Computed values

Q: What does PBEsol give for Y<sub>4</sub>Hf<sub>3</sub>Zr<sub>3</sub>O<sub>18</sub> (space group Cm) (P = 2.5 GPa)?
A: The electron effective mass m* is 0.89 m₀.

Q: What does MS2 give for TaAgGa2 (space group P4/mmm)?
A: The near-Fermi-level density of states (DOS, window half-width ≈ 0.2 eV) is 0.291 states/eV per atom and the average electron speed at the Fermi level is 6.363 10⁵ m/s.

Q: What does PBEsol give for SrCa<sub>4</sub>Ag<sub>5</sub> (space group P4/mmm) (under biaxial strain of +0.5% in the (001) plane)?
A: The near-Fermi-level density of states (DOS, window half-width ≈ 0.2 eV) is 0.688 states/eV per atom, the strain-induced change in total energy is 0.289 meV/atom and the ⟨σ<sub>∥</sub>⟩ (tension positive) is 0.392 GPa.

Q: What does TM give for Ba<sub>2</sub>OsP<sub>2</sub> (space group I4/mmm) (P = 2 GPa)?
A: The net magnetic moment μ is 0.05 Bohr magnetons per atom.

Task: estimate the MACE-MPA-0 (machine-learned potential) result for Ag<sub>5</sub>Pd<sub>5</sub>Sn<sub>2</sub> (space group Pmm2) (Pmm2 site ordering, fraction of unlike pairs = 58%).
Answer: bulk elastic modulus 100 GPa

Task: estimate the HSE06 result for alpha2-Ti<sub>3</sub>Al (under biaxial strain of +0.5% in the (11-20) plane).
Answer: theoretical band gap 0.00 eV
Measurements on unstrained Ti3Al (P63/mmc) find a band gap of 0 eV (metallic, no gap).

Task: estimate the r2SCAN result for TiNb5Ga2C2 (space group Amm2).
Answer: bulk elastic modulus 199 GPa

Task: estimate the PET-MAD-S 1.6+D3(BJ) (machine-learned potential) result for In<sub>4</sub>GaAlAs<sub>6</sub> (space group Cm) ((001) in-plane biaxial strain of +1.6%, no out-of-plane cell relaxation).
Answer: strain-induced change in total energy 5.908 meV/atom and ⟨σ<sub>∥</sub>⟩ (tension positive) 2.191 GPa

Task: estimate the AK13 result for Sn<sub>3</sub>Pb<sub>3</sub>Se<sub>2</sub>Te<sub>4</sub> (space group Cm) (remark: doubtful).
Answer: electron effective mass m* 0.21 m₀

Q: What does PBEsol give for Lu<sub>4</sub>AsTe<sub>3</sub> (space group Cmmm)?
A: The near-Fermi-level density of states (DOS, window half-width ≈ 0.2 eV) is 0.368 states/eV per atom.

Q: What does r2SCAN give for Ta<sub>2</sub>Co (space group I4/mcm) (ε_[110] = +1.5%, uniaxial)?
A: The unit-cell edge length a is 6.103 Å, the c lattice constant is 4.958 Å, the ρ<sub>calc</sub> is 15.14 g/cm^3, the average nearest-neighbor distance ⟨d<sub>NN</sub>⟩ is 2.562 Å, the minimum distance from Co to its nearest neighbors is 2.479 Å and the longest Co bond length in the first coordination shell is 2.620 Å.
When unstrained Ta2Co (I4/mcm) is measured, a = 6.116, c = 4.969 Å (diffraction).

Task: estimate the EAM (force field) result for delta-Al<sub>3</sub>Ni<sub>2</sub> (space group P-3m1) (+2.25% [1-100]/[0001] shear strain).
Answer: strain-induced change in total energy 0.488 meV/atom and shear stress 0.433 GPa

Task: estimate the r2SCAN result for Ta<sub>5</sub>Ni (space group P6<sub>3</sub>/mmc).
Answer: near-Fermi-level density of states (DOS, window half-width ≈ 0.4 eV) 0.846 states/eV per atom

Q: What does HSE06 give for ScTa2Sn4 (space group I4/mmm)?
A: The near-Fermi-level density of states (DOS, window half-width ≈ 0.2 eV) is 0.630 states/eV per atom.

Q: What does PET-MAD-S 1.6 (machine-learned potential) give for Sc2TlSe (space group R3m)?
A: The frequency of the lowest Γ-point optical mode (negative values denote imaginary frequencies) is 63.71 cm-1.

Q: What does vdW-DF give for AsSBr (space group P-1) (remark: doubtful: the cells may differ in a second way, such as a distortion that only some of them made, so their differences needn't come from the stated change)?
A: The electron effective mass m* is 0.36 m₀.